Q: What does PET-OMat-S (machine-learned potential) give for hexagonal NbMo3N4 (#187)?
A: The single-crystal elastic constant C44 is 231.8 GPa, the ν_H is 0.244, the polycrystalline longitudinal sound velocity is 8.464 km/s, the S-wave velocity of the polycrystalline material is 4.928 km/s and the Debye temperature Θ_D from the average sound velocity is 747.3 K.

Q: What does SevenNet-l3i5+D3(BJ) (machine-learned potential) give for rhombohedral Al2CS (#160)?
A: The single-crystal elastic constant C44 is 34.50 GPa.

Task: estimate the MACE-MPA-0 (machine-learned potential) result for trigonal SrSn2Si2 (#164).
Answer: single-crystal elastic constant C44 24.57 GPa and ν_H 0.401

Q: What does SevenNet-0 (machine-learned potential) give for rhombohedral ordered Mg0.8Zn0.2O (#166)?
A: The single-crystal elastic constant C44 is 70.06 GPa, the ν_H is 0.261, the polycrystalline longitudinal sound velocity is 7.773 km/s, the S-wave velocity of the polycrystalline material is 4.421 km/s and the Debye temperature Θ_D from the average sound velocity is 684.9 K.

Q: What does DFT-PBE give for PbTiO2Se (P4/mmm) (remark: doubtful)?
A: The single-crystal elastic constant C44 is 26.08 GPa, the ν_H is 0.277, the polycrystalline longitudinal sound velocity is 4.963 km/s, the S-wave velocity of the polycrystalline material is 2.757 km/s and the Debye temperature Θ_D from the average sound velocity is 356.3 K.

Q: What does DFT-PBE give for 2H-indium arsenide?
A: The single-crystal elastic constant C44 is 20.49 GPa, the ν_H is 0.284, the Vickers hardness predicted by an empirical model is 3.690 GPa, the polycrystalline longitudinal sound velocity is 3.901 km/s, the S-wave velocity of the polycrystalline material is 2.144 km/s and the Debye temperature Θ_D from the average sound velocity is 229.9 K.
Experimentally, InAs (F-43m) has a Poisson's ratio of 0.28 (polycrystal), a longitudinal speed of sound of 4.28 km/s, a transverse speed of sound of 2.35 km/s and a Debye temperature of 249 K (bulk value). Experimentally, InAs (sphalerite, F-43m) has a Vickers hardness of 3.3 GPa.

Q: What does MACE-MPA-0 (machine-learned potential) give for InGaO3 (R-3)?
A: The single-crystal elastic constant C44 is 66.25 GPa, the ν_H is 0.316, the polycrystalline longitudinal sound velocity is 6.313 km/s, the S-wave velocity of the polycrystalline material is 3.272 km/s and the Debye temperature Θ_D from the average sound velocity is 482.6 K.

Q: What does DFT-PBEsol give for rock-salt HfN (Fm-3m)?
A: The single-crystal elastic constant C44 is 126.5 GPa, the ν_H is 0.254, the polycrystalline longitudinal sound velocity is 6.093 km/s, the S-wave velocity of the polycrystalline material is 3.500 km/s and the Debye temperature Θ_D from the average sound velocity is 515.5 K.
Measurements on HfN (Fm-3m) find a C44 of 150 GPa (rock salt), a Poisson's ratio of 0.25 (cubic) and a Debye temperature of 291 K (NaCl type, 298 K, diffraction, X-ray Debye-Waller factors).

Q: What does DFT (LDA) give for Mn (Fm-3m) (remark: doubtful)?
A: The single-crystal elastic constant C44 is 187.6 GPa, the ν_H is 0.316, the polycrystalline longitudinal sound velocity is 7.580 km/s, the S-wave velocity of the polycrystalline material is 3.934 km/s and the Debye temperature Θ_D from the average sound velocity is 606.7 K.
Measurements on Mn (A12, I-43m) find a Poisson's ratio of 0.236 and a transverse speed of sound of 3280 m/s. Measurements on Mn (I-43m) find a longitudinal speed of sound of 5.56 km/s (298 K) and a Debye temperature of 410 K (compiled low-temperature limit).

Q: What does MACE-MPA-0 (machine-learned potential) give for LaBiSc2O6 (P-3m1)?
A: The single-crystal elastic constant C44 is 68.39 GPa.

Task: estimate the MACE-MPA-0 (machine-learned potential) result for La2LuInO6 (R3).
Answer: single-crystal elastic constant C44 46.31 GPa, ν_H 0.339, polycrystalline longitudinal sound velocity 5.023 km/s, S-wave velocity of the polycrystalline material 2.482 km/s and Debye temperature Θ_D from the average sound velocity 332.4 K

Task: estimate the PET-OMAD-S (machine-learned potential) result for tetragonal HgMg2SeTe2 (#119) (keeping the HgCd2SeTe2 lattice).
Answer: single-crystal elastic constant C44 16.05 GPa, ν_H 0.352, polycrystalline longitudinal sound velocity 3.150 km/s, S-wave velocity of the polycrystalline material 1.504 km/s and Debye temperature Θ_D from the average sound velocity 158.2 K

Q: What does PET-OMat-S (machine-learned potential) give for trigonal TaHf2C2Si (#156)?
A: The single-crystal elastic constant C44 is 145.4 GPa, the ν_H is 0.247, the polycrystalline longitudinal sound velocity is 5.580 km/s, the S-wave velocity of the polycrystalline material is 3.236 km/s and the Debye temperature Θ_D from the average sound velocity is 443.4 K.

Task: estimate the MACE-MPA-0 (machine-learned potential) result for hexagonal CoCu (#187).
Answer: single-crystal elastic constant C44 46.97 GPa, ν_H 0.337, polycrystalline longitudinal sound velocity 5.210 km/s, S-wave velocity of the polycrystalline material 2.581 km/s and Debye temperature Θ_D from the average sound velocity 382.8 K

Q: What does DFT-PBE give for rock-salt vanadium carbide?
A: The single-crystal elastic constant C44 is 186.9 GPa, the ν_H is 0.222, the polycrystalline longitudinal sound velocity is 10.09 km/s, the S-wave velocity of the polycrystalline material is 6.028 km/s and the Debye temperature Θ_D from the average sound velocity is 954.3 K.
In the lab, it shows a Poisson's ratio of 0.22 (298 K).

Task: estimate the PET-OMat-S (machine-learned potential) result for tetragonal ordered Sn0.5Ge0.25Si0.25 (#115).
Answer: single-crystal elastic constant C44 39.35 GPa, ν_H 0.233, Vickers hardness predicted by an empirical model 4.679 GPa, polycrystalline longitudinal sound velocity 4.290 km/s, S-wave velocity of the polycrystalline material 2.530 km/s and Debye temperature Θ_D from the average sound velocity 271.7 K

Q: What does DFT-PBEsol give for rhombohedral PbZnS2 (#166)?
A: The single-crystal elastic constant C44 is 43.75 GPa, the ν_H is 0.329, the polycrystalline longitudinal sound velocity is 4.298 km/s, the S-wave velocity of the polycrystalline material is 2.169 km/s and the Debye temperature Θ_D from the average sound velocity is 264.7 K.

Q: What does PET-OMat-S (machine-learned potential) give for AuCuIn2Sn4 (P-3m1)?
A: The single-crystal elastic constant C44 is 11.77 GPa, the ν_H is 0.359, the polycrystalline longitudinal sound velocity is 2.446 km/s, the S-wave velocity of the polycrystalline material is 1.149 km/s and the Debye temperature Θ_D from the average sound velocity is 129.1 K.

Task: estimate the SevenNet-l3i5 (machine-learned potential) result for trigonal Hf3V3Al6C10 (#164).
Answer: single-crystal elastic constant C44 132.1 GPa, ν_H 0.245, polycrystalline longitudinal sound velocity 7.358 km/s, S-wave velocity of the polycrystalline material 4.278 km/s and Debye temperature Θ_D from the average sound velocity 636.1 K

Q: What does PET-OMat-S (machine-learned potential) give for tetragonal PbNdV2O5 (#123)?
A: The single-crystal elastic constant C44 is 26.97 GPa, the ν_H is 0.355, the polycrystalline longitudinal sound velocity is 4.765 km/s, the S-wave velocity of the polycrystalline material is 2.260 km/s and the Debye temperature Θ_D from the average sound velocity is 316.9 K.

Task: estimate the rev-vdW-DF2 result for cubic Mg2AgZn (#225).
Answer: single-crystal elastic constant C44 47.12 GPa and ν_H 0.321

Q: What does PET-OMAD-S (machine-learned potential) give for CaAgGe (P-62m)?
A: The single-crystal elastic constant C44 is 36.70 GPa, the ν_H is 0.309, the polycrystalline longitudinal sound velocity is 4.114 km/s, the S-wave velocity of the polycrystalline material is 2.162 km/s and the Debye temperature Θ_D from the average sound velocity is 262.2 K.

Q: What does DFT (LDA) give for trigonal ordered InTe0.25Se0.25S0.5 (#156)?
A: The single-crystal elastic constant C44 is 16.05 GPa and the ν_H is 0.280.

Task: estimate the PET-OMAD-S (machine-learned potential) result for tetragonal Rb3BrI2 (#123).
Answer: single-crystal elastic constant C44 5.44 GPa